2H-tungsten(IV) selenide | GW (G₀W₀@PBE) | calculated smallest direct gap: 2.009 eV; vs experiment: smallest direct gap 1.69 eV (0 K, reflectance of the A exciton)
ordered Hf0.5Zr0.5O2 (space group Pmmn), (001) plane strained biaxially by +2%, remaining dimensions unchanged | GLLB-SC | calculated smallest direct gap: 7.032 eV
rutile germanium oxide (space group P42/mnm), -1% uniaxial strain parallel to [100] | mBJ | calculated smallest direct gap: 3.562 eV; vs experiment: unstrained GeO2 (rutile, P42/mnm): band gap 4.68 eV
Al1 Ga2 Sb3 (space group P3m1), (10-10) plane strained biaxially by +2%, remaining dimensions unchanged | r2SCAN meta-GGA | calculated smallest direct gap: 0.331 eV
BiSbO4 (space group Cmmm), +1.6% biaxial strain in the (001) plane | GW (G₀W₀@PBE) | calculated smallest direct gap: 2.782 eV
ordered InP0.2As0.8 (space group I-4) | r2SCAN0 | calculated smallest direct gap: 1.437 eV
cubic Ca2Sn (space group Fm-3m) | HSE06 hybrid DFT | calculated smallest direct gap: 1.200 eV; vs experiment: Ca2Sn (Pnma): band gap 0.9 eV (298 K, from conductivity slope or optical absorption edge, not stated which)
Cd2Sc2InGaO8 (space group C2/m), -2% biaxial strain in the (010) plane | WC | calculated smallest direct gap: 1.752 eV
Li2 O6 P1 Sb1 (space group R-3) | DFT (PBE) | calculated smallest direct gap: 2.431 eV
Al1 Ga1 In1 P3 (space group P3m1) | HSE06@PBE | calculated smallest direct gap: 1.943 eV
As1 K4 Li2 P1 (space group Amm2), (001) plane strained biaxially by +3%, remaining dimensions unchanged | HSE06@PBE | calculated smallest direct gap: 1.439 eV
Al1 Cd1 In1 O4 (space group R3m) | r2SCAN meta-GGA | calculated smallest direct gap: 1.605 eV